First-principles data

rhombohedral Ni₄Ti₃ (space group R3̄), beryllium-on-nickel substitution (14-fold site), 1 in 16 | rSCAN | D(E) averaged from about 0.4 eV below to about 0.4 eV above E_F: 0.789 states/eV per atom
tetragonal Cu₂MoPt₃ (space group P4/mmm) | SevenNet-0 (machine-learned potential) | lowest optical phonon frequency at Γ (imaginary shown as negative): 42.81 1/cm
Y3ZnGa3Ge2 (space group P-62m), (10-10) surface, 12.2 Å film | r²SCAN | surface formation energy: 1.01 J m⁻²
tetragonal Al₃CuRu (space group I4mm) | MACE-MPA-0 (machine-learned potential) | G_Hill: 74.67 GPa | aggregate Young's modulus Y (VRH): 192.9 GPa | single-crystal elastic constant C11: 212.4 GPa | single-crystal elastic constant C12: 125.9 GPa | single-crystal elastic constant C13: 107.2 GPa | single-crystal elastic constant C33: 293.6 GPa
tetragonal Fe₃MnNi₂ (space group P4mm) | BEEF-vdW (remark: doubtful: it includes the strain energy of another functional's geometry) | formation enthalpy: 0.07 eV per atom
rhombohedral BeHgS₄Zn₂ (space group R3m), (112̄0) slab, 7.5 Å film | r²SCAN | E_vac − E_CBM: 3.95 eV
tetragonal As₃GeHf₂ (space group P4̄m2), neutral vacant hafnium site, 24-atom cell, from the pure elements | optB86b-vdW (remark: doubtful: it includes the strain energy of another functional's geometry) | formation energy: 4.33 eV
trigonal ordered Hf₀.₈Zr₀.₂S₂ (space group P3̄m1), niobium-on-hafnium substitution (site 1 of 2), 1 in 12 | HSE06+D3(BJ) (remark: doubtful) | computed widest band gap in the vicinity of the Fermi level: 0.607 eV
orthorhombic BaPdS₂ (space group Cmcm) | AM05 | mean atomic volume: 25.3 Å³ per atom
UCo4B (space group P6/mmm), Sr substituting for U (18-fold site), 1 in 6 | PBEsol+SOC (remark: doubtful) | D(E) averaged from about 0.4 eV below to about 0.4 eV above E_F: 1.256 states/eV per atom | net spin magnetisation per cell: 6.872 μ_B | largest local spin magnetic moment μ_spin: 1.136 μ_B | largest magnitude of the atomic orbital moment μ_L: 0.738 μ_B
monoclinic GePtZr₂ (space group P2₁/m) | GGA-PBEsol | Debye temperature (elastic): 321.2 K
monoclinic MgPbSSe (space group C2/m) | GGA-PBEsol | harmonic mean of the directional hole effective masses: 0.669 m0
K2PdS2 (space group Cmc21), neutral S vacancy (site 1 of 2), 30-atom cell | LAK | computed widest band gap in the vicinity of the Fermi level: 0.888 eV | computed E_gap (HOMO-LUMO): 0.888 eV
Y5Pd4In (space group P4/mmm), La substituting for Y (14-fold site), 1 in 20 | PET-MAD-S 1.6 (machine-learned potential) | substitution energy E_sub: 0.30 eV
monoclinic HfN₅Ti₅ (space group C2/m) | DFT-LDA (remark: doubtful: it includes the strain energy of another functional's geometry) | formation enthalpy: -2.07 eV per atom
tetragonal Pd₄S (tetrapalladium sulfide) (space group P4̄2₁c) | PBEsol+DMFT | largest long-lived d-shell local moment in the paramagnetic state: 0.033 μ_B | instantaneous d-shell moment (maximum over sites): 0.713 μ_B | m*/m_band: 1.090
RuRh4 (space group C2/m) | DFT-LDA | D(E) averaged from about 0.4 eV below to about 0.4 eV above E_F: 1.228 states/eV per atom
rhombohedral lanthanum aluminium oxide, tungsten-on-aluminum substitution, 1 in 8 | HSE | computed widest band gap in the vicinity of the Fermi level: 3.218 eV | computed E_gap (HOMO-LUMO): 2.227 eV | net spin magnetisation per cell: 3 μ_B [expt.: undoped LaAlO3 (R-3c): band gap = 5.6 eV (single crystal, optical measurement)]
Sr3Cu3Zn8 (space group Immm), Al substituting for Zn (4-fold site), 12.5% Al | r²SCAN | lattice constant a: 4.307 angstrom | b-axis lattice constant: 10.60 angstrom | c-axis lattice parameter: 12.37 angstrom | mean dopant–neighbour distance over the 4 closest atoms: 2.596 angstrom | lattice volume change on a per-atom basis: 1.234 %
NiAgF2 (space group R-3m) | GGA-PBEsol | mean atomic volume: 15.1 Å³ per atom
tetragonal Hf₂Ir₃Mg (space group P4/mmm), (1 1 0) slab, 6.7 Å film | r²SCAN | surface formation energy: 2.00 J m⁻²
MgVN2 (space group R-3m), (11-20) surface, 8.7 Å film | HSE (remark: doubtful) | E_vac − E_CBM: 3.10 eV
PdSe₂Zr₆, slab cut parallel to the (101̄0) plane, about 13 Å thick (on the ordered crystal's own axes) | HSE | WF: 3.67 eV
monoclinic Al₄As₃InSb₂ (space group C2) | r²SCAN | conduction-band effective mass: 0.34 m0
Mg3Y2Cu (space group R-3m), Fe substituting for Cu, 1 in 4 | WC (remark: doubtful) | net spin magnetisation per cell: 2.041 μ_B
tetragonal GeIr₄Si₃Y₂ (space group P4̄m2), neutral vacant iridium site (site 1 of 3), 30-atom cell, from the pure elements | HSE (remark: doubtful: it includes the strain energy of another functional's geometry) | formation energy: 2.91 eV
orthorhombic Ba₅P₄ (space group Cmce), (0 0 1) slab, 12.5 Å film | r²SCAN | E_vac − E_CBM: 1.10 eV
Hf4CuGa (space group P4/mcc) | r²SCAN | formation enthalpy: -0.26 eV per atom
rhombohedral CS₃Te₃Y₈ (space group R3̄m), neutral tellurium on the yttrium site (5-fold site), 30-atom cell, from the pure elements | r²SCAN | formation energy: 1.96 eV
monoclinic Cs₂Ge₂PbTe₄ (space group C2/m) | r²SCAN | computed electronic band gap: 0.73 eV
MgZn7S5Se3 (space group Cm), As substituting for S (site 3 of 5), 1 in 10 | HSE (remark: doubtful) | computed widest band gap in the vicinity of the Fermi level: 1.822 eV | net spin magnetisation per cell: 0.500 μ_B | largest local spin magnetic moment μ_spin: 0.144 μ_B
PtGe2 (space group Pnnm) | BEEF-vdW | computed electronic band gap: 0.00 eV [expt.: band gap = 0 eV (metallic, no gap)]